DFT results

PBE+D3(BJ) run on wurtzite magnesium telluride [P63mc, #186] finished: cell volume per atom = 33.0 Å³ per atom; vs measured: volume = 32.42 Å³/atom (diffraction)
PBE run on Ga5PAs4 [R3m, #160] finished: cell volume per atom = 23.1 Å³ per atom
PBE run on In3AlSb3As [Pm, #6] finished: cell volume per atom = 32.9 Å³ per atom
PBE run on Ba2ZrTiO6 [P4/mmm, #123], -1% uniaxial strain along [001] finished: cell volume per atom = 14.0 Å³ per atom
PBE run on Hf6V8Fe8Si7 [Fm-3m, #225] finished: cell volume per atom = 14.2 Å³ per atom
r²SCAN+D3(BJ) run on MoSeS [P-3m1] finished: cell volume per atom = 19.1 Å³ per atom
PET-OMat-S (machine-learned potential) run on WN (tungsten mononitride) [P-62m, #189] finished: cell volume per atom = 11.0 Å³ per atom; vs measured: WN (P-6m2): volume = 10.23 Å³/atom (diffraction)
vdW-DF-C09 run on FeVO4 (iron vanadate) [Immm, #71] finished: cell volume per atom = 9.2 Å³ per atom; vs measured: FeVO4 (Cmcm): volume = 11.86 Å³/atom (diffraction)
PET-OMAD-S (machine-learned potential) run on Cd8S7Se [P3m1, #156], +1.5% uniaxial strain along [1-100] finished: cell volume per atom = 25.2 Å³ per atom
PBEsol run on BiSbS3 [C2] finished: cell volume per atom = 24.3 Å³ per atom
PBE run on Fe2Mn3 [I4/mmm] (remark: not the ground state) finished: cell volume per atom = 11.1 Å³ per atom
r²SCAN run on löllingite (iron diarsenide) finished: cell volume per atom = 15.0 Å³ per atom; vs measured: volume = 15.19 Å³/atom (diffraction)
PET-OMAD-S (machine-learned potential) run on heazlewoodite (nickel subsulfide), -1.6% uniaxial strain along [11-20] finished: cell volume per atom = 12.8 Å³ per atom; vs measured: unstrained Ni3S2 (R32): volume = 13.50 Å³/atom (diffraction)
PET-OMat-S (machine-learned potential) run on Eu4HgSnS6 [P-3m1, #164] finished: cell volume per atom = 25.4 Å³ per atom
r²SCAN run on rock salt tantalum carbide finished: cell volume per atom = 11.1 Å³ per atom; vs measured: volume = 11.04 Å³/atom (diffraction)
PBE run on B2 NiTi [Pm-3m, #221] finished: cell volume per atom = 13.6 Å³ per atom; vs measured: NiTi (P21/m): volume = 13.70 Å³/atom (diffraction)
PET-OMAD-S+D3(BJ) (machine-learned potential) run on Ta2NiS5 (tantalum nickel sulfide) [Cmcm, #63] finished: cell volume per atom = 17.6 Å³ per atom
r²SCAN run on spinel Y2CdS4 [Fd-3m, #227] finished: cell volume per atom = 25.4 Å³ per atom
PBE run on Cu2SnGeO6 [R3] finished: cell volume per atom = 11.0 Å³ per atom
PBE run on CaMgNH [I41md, #109] finished: cell volume per atom = 13.6 Å³ per atom
PBEsol run on YPdSn [F-43m, #216] finished: cell volume per atom = 23.4 Å³ per atom
rigid-ion Morse (force field) run on ZrO2 [P42/nmc], +1.5% uniaxial strain along [110] (remark: doubtful) finished: cell volume per atom = 11.1 Å³ per atom; vs measured: unstrained ZrO2 (P42/nmc): volume = 11.16 Å³/atom (diffraction)
r²SCAN run on HfTiO4 (hafnium titanate) [P21/m, #11] finished: cell volume per atom = 10.7 Å³ per atom
r²SCAN run on D019 yttrium trialuminide, -3.6% biaxial strain in the (0001) plane finished: cell volume per atom = 18.6 Å³ per atom